DFT results

ordered ZnSe0.4Te0.6 (I-4m2)
functional: GGA-PBEsol
atomic volume: 26 Å³ per atom

TaTe4 (P4/mcc)
functional: DFT-LDA
theoretical E_gap: 0.0 eV
lab value: band gap = 0 eV (metallic, no gap)

ordered GaAlSb1.5P3.5 (Imm2)
functional: r²SCAN
ΔEf: -0.1 eV atom⁻¹

Zn2ScSbS6 (R3)
functional: AM05
remark: doubtful: it includes the strain energy of another functional's geometry
ΔEf: -0.6 eV atom⁻¹

SnInCu6 (Fm-3m)
functional: r²SCAN
near-Fermi-level density of states (DOS, window half-width ≈ 0.2 eV): 0.271 states/eV per atom

Cu2NiSnO4 (P2/m)
functional: vdW-DF-cx
net spin moment: 0.2 μB per atom

Ni2PtSc (P4/mmm), at p = 10 GPa
functional: r²SCAN
unit-cell parameter a: 3.739 angstrom
c-axis lattice parameter: 3.707 angstrom
density: 11.45 g/cc
mean nearest-neighbor separation: 2.633 angstrom
mean distance d_avg of the 12 nearest atoms from the Ni site: 2.636 angstrom

ScBiAl2O6 (R3)
functional: DFT-LDA
hole effective mass mh* harmonically averaged over directions: 1.452 mₑ
energy relative to the composition-weighted average of BiAlO3 and ScAlO3 in their R3c forms: 41.75 meV/atom

ordered Sr0.5Ca0.5Al2O4 (Pm)
functional: r2SCAN+rVV10
energy relative to the composition-weighted average of CaAl2O4 and SrAl2O4 in their P21/m forms: 8.420 meV/atom

ordered MgSnP1.5As0.5 (C2)
functional: HISS
remark: without LO-TO splitting
ω_max(Γ): 370 cm⁻¹

1T-HfSe2 (P-3m1)
functional: r2SCAN+rVV10
atomic volume: 25 Å³ per atom

GeTe (I4/m)
functional: rVV10
remark: doubtful: the gap is so narrow that the bands may be crossed or inverted
theoretical E_gap: 0.0 eV
lab value: GeTe (R3m): optical gap = 0.5 eV